Calculated properties

AM05 run on Zn2CuTi3 [No. 123] (remark: doubtful) finished: net spin moment = 0.00 μ_B/atom
DFT-r2SCAN run on MoTl2Cl6 [No. 225] finished: net spin moment = 0.22 μ_B/atom
PBEsol+U run on EuC2 [No. 139], +3% biaxial strain in the (001) plane (remark: doubtful: the result may owe much to the strain of another method's geometry) finished: net spin moment = 2.30 μ_B/atom; vs experiment: unstrained EuC2 (C2/c): saturation moment per atom 2.233 μB (ceramic, 2.5 K, vibrating sample magnetometry up to 14 T)
DFT (LDA) run on Nb5Fe [P4/mmm], -0.8% biaxial strain in the (001) plane finished: net spin moment = 0.04 μ_B/atom
DFT-HSE06 run on MnNiO2 [Cmmm], on the lattice of MgNiO2 finished: net spin moment = 1.25 μ_B/atom
PBEsol+SOC run on NiCoSrBaO6 [No. 216] finished: net spin moment = 0.35 μ_B/atom
PBEsol+SOC run on RuCo3GeSi3 [No. 146] finished: net spin moment = 0.11 μ_B/atom
DFT (LDA) run on NiIrCa2 [No. 160] finished: net spin moment = 0.00 μ_B/atom